## 3R-MoSSe
PBEsol+DMFT results
largest lasting moment of a d shell in the paramagnet: 0.000 μB
largest instantaneous moment of a d shell: 1.742 μB

## moganite (SiO<sub>2</sub>), +1.5% biaxial strain in the (010) plane
SCAN+rVV10 results
calculated smallest direct gap: 6.618 eV
observed: unstrained SiO2 (P42/mnm): optical gap 8.75 eV (single crystal, 290 K, optical absorption threshold)